Simulation summary

compound; space group; system; expt.; theory; remark; result
NbPI; P-6m2; -; -; vdW-DF-C09; -; density of electronic states g(E) within roughly 0.2 eV on either side of the Fermi level 0.957 states/eV per atom
SnInPt; F-43m; -; -; DFT-r2SCAN; -; "density of electronic states g(E) within roughly 0.2 eV on either side of the Fermi level 0.305 states/eV per atom; mean Fermi speed 10.99 10⁵ m/s"
ordered Hf0.25Zr0.25Ti0.5N; Pmmm; (010) plane strained biaxially by -0.8%; -; DFT-PBEsol; -; "density of electronic states g(E) within roughly 0.2 eV on either side of the Fermi level 0.395 states/eV per atom; strain energy 2.794 meV atom⁻¹; average in-plane normal stress (+ tensile, − compressive) -5.505 GPa"
Ta2TiSi6; C222; -; -; LAK; -; density of electronic states g(E) within roughly 0.2 eV on either side of the Fermi level 0.213 states/eV per atom
Zr2NbN3; Immm; +2.4% biaxial strain in the (001) plane; -; optB88-vdW; -; density of electronic states g(E) within roughly 0.2 eV on either side of the Fermi level 0.379 states/eV per atom
LaAuSb2; P4/nmm; -; -; DFT (LDA); -; density of electronic states g(E) within roughly 0.2 eV on either side of the Fermi level 0.307 states/eV per atom
VTaS2Se2; P3m1; -; -; DFT (LDA); -; "density of electronic states g(E) within roughly 0.2 eV on either side of the Fermi level 0.692 states/eV per atom; DOS spin polarization near EF -19.75 %; largest atomic spin magnetic moment 0.737 μB"
In2NP; P4/mmm; -; -; DFT (LDA); -; "density of electronic states g(E) within roughly 0.2 eV on either side of the Fermi level 0.409 states/eV per atom; mean Fermi speed 5.222 10⁵ m/s"
Bi2W3Zr3; R32; -; -; revPBE; -; density of electronic states g(E) within roughly 0.2 eV on either side of the Fermi level 0.489 states/eV per atom
AlB2-type MgB2; -; -; shear modulus 115.6 GPa (polycrystal, 295 K, resonant ultrasound spectroscopy), Young's modulus 273.5 GPa (ceramic, resonant ultrasound spectroscopy); DFT (LDA); -; "density of electronic states g(E) within roughly 0.2 eV on either side of the Fermi level 0.230 states/eV per atom; mean Fermi speed 8.483 10⁵ m/s; arithmetic mean of the Voigt and Reuss shear moduli 130.2 GPa; Young's modulus (Voigt–Reuss–Hill average) 307.5 GPa; elastic constant C11 457.7 GPa; elastic constant C12 67.77 GPa"
cubic SnMg2; -; -; -; DFT (LDA); doubtful; density of electronic states g(E) within roughly 0.2 eV on either side of the Fermi level 0.097 states/eV per atom
ZrVSiGe; Pmm2; -2.4% biaxial strain in the (001) plane; -; vdW-DF-cx; -; "density of electronic states g(E) within roughly 0.2 eV on either side of the Fermi level 0.890 states/eV per atom; strain energy 13.76 meV atom⁻¹; average in-plane normal stress (+ tensile, − compressive) -5.798 GPa"